First-principles data

hexagonal Bi$_3$(TeO$_6$)(BO$_3$) (P6$_3$) | rev-vdW-DF2 | volume 14.1 Å³/atom; vs expt.: volume = 13.97 Å³/atom (293 K, diffraction)
Ti$_2$AlC MAX phase | rev-vdW-DF2 | volume 13.8 Å³/atom
trigonal Cs$_2$HfF$_6$ (P-3m1) | LAK | volume 19.1 Å³/atom; vs expt.: volume = 19.65 Å³/atom (diffraction)
SiB6 (Pm-3m) | optB88-vdW | volume 10.1 Å³/atom; vs expt.: volume = 10.06 Å³/atom (diffraction)
beta-brass (CuZn) (Pm-3m) | SCAN | volume 12.2 Å³/atom; vs expt.: volume = 12.77 Å³/atom (diffraction)
CsDyZnTe3 (Cmcm) | DFT (PBEsol) | volume 34.9 Å³/atom; vs expt.: volume = 35.46 Å³/atom (153 K, diffraction)
cubic Ru$_2$TiSi (Fm-3m) | SCAN | volume 13.1 Å³/atom
fluorite CaF$_2$ | RPBE | volume 14.7 Å³/atom; vs expt.: volume = 13.59 Å³/atom (diffraction)
orthorhombic CsPbBr$_3$ | B3LYP | volume 43.4 Å³/atom; vs expt.: volume = 39.83 Å³/atom (diffraction)
trigonal RbAg$_2$SbS$_4$ (P3$_2$21) | revPBE+D3 | volume 25.8 Å³/atom; vs expt.: volume = 26.49 Å³/atom (diffraction)
YB6 (Pm-3m) | optB86b-vdW | volume 9.8 Å³/atom
alpha-Zn$_3$P$_2$ (P4$_2$/nmc) | vdW-DF2 | volume 21.3 Å³/atom; vs expt.: volume = 18.59 Å³/atom (diffraction)